DFT results

As measured, InP (F-43m) has a C44 of 46 GPa (cubic ZnS structure). When indium phosphide (InP) is calculated with BEEF-vdW, the elastic tensor component C33 is 84.3 GPa, the elastic tensor component C44 is 40.3 GPa and the elastic tensor component C66 is 40.3 GPa. We ran GGA-PBEsol on SrSn2Se4 in Fdd2 (remark: it relaxed far from the starting structure) and found that its E_form is -0.82 eV atom⁻¹. Experiment gives NaCrSi2O6 (C2/c) a volume of 10.47 Å³/atom (diffraction). We ran r2SCAN+rVV10 on monoclinic NaCrSi2O6 in C2/c and found that its average volume per atom is 10.4 Å3/atom. In experiments on AlSb (F-43m), the zone-centre LO phonon is 340 cm⁻¹ (zincblende). We ran GGA-PBEsol on aluminum antimonide (AlSb) and found that its highest vibrational frequency at Γ including longitudinal-transverse optical splitting is 328 cm^-1 and its longitudinal optical phonon frequency at the Γ point is 328 cm^-1. When δ3-molybdenum mononitride is calculated with r2SCAN+D3, the magnetic moment is 0.00 μB/atom. In experiments on Bi2Mo3O12 (P21/c), the band gap is 2.88 eV. We ran G0W0@r2SCAN on alpha-dibismuth trimolybdenum dodecaoxide (single point on the r2SCAN geometry) and found that its theoretical direct band gap is 4.21 eV. Measurements on SnO2 (P42/mnm) find a formation enthalpy of -577.6 kJ/mol (298 K). We ran optB86b-vdW on rutile SnO2 in P42/mnm and found that its E_form is -1.81 eV atom⁻¹. Experimentally, Si (Fd-3m) has a shear modulus of 68.1 GPa (treated as isotropic solid), a Young's modulus of 169 GPa (along cantilever length), a Poisson's ratio of 0.27 (diamond, single crystal, 300 K), a C11 of 165.78 GPa (single crystal, 298 K), a C12 of 65 GPa (cubic, single crystal) and a C13 of 63.9 GPa (single crystal, literature standard; sample axes, axes 1 and 2 not cube axes). When silicon (Si) is calculated with vdW-DF2, the shear modulus of a randomly oriented polycrystal is 63.8 GPa, the isotropic Young's modulus is 150 GPa, the Poisson coefficient ν in the isotropic approximation is 0.179, the elastic tensor component C11 is 144 GPa, the elastic tensor component C12 is 45.0 GPa and the elastic tensor component C13 is 45.0 GPa. We ran r2SCAN+D4 on hexagonal Re2C in P63/mmc and found that its average volume per atom is 11.5 Å3/atom. We ran HSE on elpasolite cesium silver indium chloride and found that its theoretical E_gap is 2.62 eV. Experimentally, Ti3Ir (Pm-3n) has a volume of 15.71 Å³/atom (diffraction). When A15 Ti3Ir in Pm-3n is calculated with BLYP, the average volume per atom is 16.3 Å3/atom. When copper metaborate CuB2O4 (r2SCAN+U relaxed structure) is calculated with HSE (remark: on the structure from r²SCAN+U), the optical permittivity ε_opt is 3.15. We ran r2SCANh on rhombohedral Na3Li(SO4)2·6H2O in R3c and found that its B0 is 34 GPa. As measured, YCrO4 (I41/amd) has a volume of 13.17 Å³/atom (diffraction). We ran PBE0 on tetragonal yttrium chromate(V) (YCrO4) in I41/amd and found that its average volume per atom is 13.1 Å3/atom. We ran GGA-PBE on t-sodium thiophosphate (remark: the highest polar mode's) and found that its zone-center transverse-optic mode frequency ωTO is 540 cm^-1. When triclinic barium zinc pyrophosphate (BaZnP2O7) in P-1 is calculated with PBE+D3, the E_form is -2.44 eV atom⁻¹. When cubic Cd4As2I3 in Pa-3 is calculated with r2SCANh, the theoretical direct band gap is 2.29 eV. When thenardite-type cadmium orthosilicate is calculated with AM05, the average volume per atom is 12.6 Å3/atom. As measured, ScRu (Pm-3m) has a formation enthalpy of -89 kJ/mol (give or take 0.023, by direct synthesis calorimetry). We ran r²SCAN on B2 ScRu in Pm-3m and found that its E_form is -0.57 eV atom⁻¹. In the lab, SnTe (Fm-3m) shows a C44 of 11.72 GPa (298 K). When rock-salt SnTe in Fm-3m is calculated with MS2, the elastic tensor component C33 is 132 GPa, the elastic tensor component C44 is 15.8 GPa and the elastic tensor component C66 is 15.8 GPa. As measured, PbMoO4 (I41/a) has a highest zone-centre phonon of 866 cm⁻¹ (powder, Raman). We ran PBE+U on wulfenite (lead molybdate) (remark: without LO-TO splitting) and found that its top zone-centre optical mode is 857 cm^-1. When CdI2-type MgI2 in P-3m1 is calculated with HSE06+D3, the theoretical direct band gap is 4.87 eV. Measurements on SrCrO4 (P21/c) find a formation enthalpy of -1435 kJ/mol (monoclinic). When monoclinic strontium chromate (SrCrO4) in P21/c is calculated with PBE+D3, the E_form is -2.45 eV atom⁻¹. We ran r2SCAN+D4 on hexagonal LiBa4Ta3O12 in P63mc and found that its E_form is -3.30 eV atom⁻¹. In experiments on Sr2(VO)3(SeO3)5 (Pnma), the volume is 14.57 Å³/atom (293 K, diffraction). We ran BLYP on orthorhombic Sr2(VO)3(SeO3)5 in Pnma and found that its average volume per atom is 16.0 Å3/atom. We ran r²SCAN on tetragonal CeRhIn5 in P4/mmm and found that its cohesive energy E_coh is 3.63 eV atom⁻¹. We ran vdW-DF2 on spinel cadmium chromium selenide and found that its local spin moment on Cr is 2.92 μB. When tetragonal sodium thioantimonate is calculated with PBE0, the theoretical E_gap is 3.88 eV. We ran PBE0 on PbBrF in P4/nmm and found that its elastic tensor component C33 is 18.7 GPa, its elastic tensor component C44 is 16.3 GPa and its elastic tensor component C66 is 27.3 GPa. We ran r²SCAN on Hf2InC MAX phase in P63/mmc and found that its average volume per atom is 17.6 Å3/atom. Experimentally, Zn2Te3O8 (C2/c) has a static permittivity of 16.2 (ceramic, at 4.9 GHz). When monoclinic Zn2Te3O8 in C2/c is calculated with GGA-PBEsol, the static dielectric constant κ is 18.3. In the lab, SrGa2S4 (Fddd) shows a = 12.222, b = 20.501, c = 20.843 Å (orthorhombic layered, single crystal, 293 K, Fddd setting, single-crystal XRD, on the paper's own axes). We ran DFT-LDA on orthorhombic strontium thiogallate (SrGa2S4) in Fddd and found that its a-axis lattice constant is 12.016 Å, its b-axis lattice constant is 20.143 Å and its c lattice constant is 20.417 Å.